Within HSE, cubic perovskite strontium ferrate(IV) (120° spin-spiral state) is found to have a highest spin moment of any atom of 3.534 μ_B. In the lab, SrFeO3 (cubic perovskite, Pm-3m) shows an ordered moment of 2.7 μB (for Fe, spiral order, near-stoichiometric oxygen).
PuAl3 (space group Pm-3m) (+3% biaxial strain in the (001) plane) was studied in HSE (remark: doubtful: the result may have an error that comes from the set-up or the analysis), where its highest spin moment of any atom equals 5.085 μ_B.
the cadmium manganese sulfide CdMnS₂ (space group Cm) (biaxially strained by -0.5% in the (100) plane) was studied in GGA-PBEsol, where its highest spin moment of any atom equals 4.081 μ_B, its energy relative to the unstrained structure equals 0.364 meV/atom and its direction-averaged in-plane stress σ_ip (positive for tension) equals -0.468 GPa.
Within r2SCAN0, C₁₂H₃₆Cl₁₂O₆S₆Tc₃ (space group P-1) (3 GPa) is found to have a highest spin moment of any atom of 2.551 μ_B.
Within r2SCAN+rVV10, C₆H₁₆CoN₁₀O₈ (space group P-1) (biaxially strained by +2.4% in the (001) plane) is found to have a highest spin moment of any atom of 2.680 μ_B.
Within optB88-vdW, LiLa2RuO6 (space group C2/m) (-3.6% biaxial strain in the (001) plane) is found to have a highest spin moment of any atom of 1.866 μ_B. Experiment gives unstrained LiLa2RuO6 (P21/c) an ordered moment of 2.2 μB (for Ru, give or take 0.2, by neutron diffraction).
the vanadium gallium fluoride VGaF₃ (space group Pm-3m) was studied in GGA-PBEsol, where its highest spin moment of any atom equals 2.224 μ_B.
Within HSE, C₁₄H₂₄N₂NiO₁₅P₄ (space group C2/c) (biaxially strained by +2% in the (001) plane) is found to have a highest spin moment of any atom of 1.743 μ_B.
the barium aluminum vanadium oxide BaAl₂V₂O₈ (space group P-3) was studied in PBEsol+SOC, where its highest spin moment of any atom equals 0.919 μ_B and its largest absolute orbital contribution to an atom's magnetic moment equals 0.027 μ_B.
VNi2Te6 (space group C2/m) (at 3 GPa) was studied in HSE12s, where its highest spin moment of any atom equals 1.990 μ_B.
Within HISS, the titanium molybdenum rhenium sulfide TiMoReS₆ (space group P3m1) (4 GPa) is found to have a highest spin moment of any atom of 0.608 μ_B.
KTiSe2 (space group C2/c) (on the lattice of RbTiSe2) was studied in LAK, where its highest spin moment of any atom equals 0.890 μ_B.
Within LDA (VWN), the potassium nickel gallium fluoride KNiGaF₆ (space group P312) (magnetic ordering: UUD) is found to have a highest spin moment of any atom of 1.662 μ_B and an energy measured from the state obtained with initially parallel spins of -0.747 meV per Ni atom.
Ho₂CN₂O₂ (space group P-3m1) was studied in CAM-B3LYP, where its highest spin moment of any atom equals 3.939 μ_B.
Within r²SCAN, the lanthanum iron bismuth oxide LaFe₂BiO₆ (space group R-3) (remark: not the ground state) is found to have a highest spin moment of any atom of 4.022 μ_B.
Within HSE, matlockite-type gadolinium oxychloride (-3% uniaxial strain parallel to [001]) is found to have a highest spin moment of any atom of 6.847 μ_B.
Within DFT-LDA, C₁₀H₁₂Br₂CuN₄O₂ (space group P-1) (2 GPa) is found to have a highest spin moment of any atom of 0.441 μ_B.
Within HSE, CuSnF6 (space group I4/m) is found to have a highest spin moment of any atom of 0.870 μ_B.
Within SCAN+rVV10, the Ti-W-Al compound TiWAl₁₀ (space group P312) (biaxially strained by +0.5% in the (0001) plane) (remark: doubtful) is found to have a highest spin moment of any atom of 0.746 μ_B.
the Ru-Co-Ni compound Ru₆CoNi₃ (space group P4mm) (-3.6% biaxial strain in (001), no Poisson relaxation) was studied in SOGGA (remark: doubtful), where its highest spin moment of any atom equals 0.587 μ_B.
Within HSE, the barium cobalt fluoride Ba₂CoF₆ (space group I4/mmm) is found to have a highest spin moment of any atom of 2.765 μ_B.
CrGeO3 (space group Pmma) (spins alternating (100) planes) was studied in PBEsol+SOC, where its highest spin moment of any atom equals 3.464 μ_B and its largest absolute orbital contribution to an atom's magnetic moment equals 0.029 μ_B.
the lanthanum cobalt aluminum sulfide La₃CoAlS₇ (space group P6₃) (FM spin arrangement) was studied in MVS, where its highest spin moment of any atom equals 2.513 μ_B.
Within HSE, the rubidium iron fluoride Rb₂FeF₅ (space group P4/mmm) (+3% uniaxial strain parallel to [001]) is found to have a highest spin moment of any atom of 4.318 μ_B, an energy relative to the unstrained structure of 4.268 meV/atom and a σ (uniaxial, tension positive) of 2.360 GPa. Measurements on unstrained Rb2FeF5 (Pnma) find an ordered moment of 3.5 μB (for Fe, extrapolated to 0 K).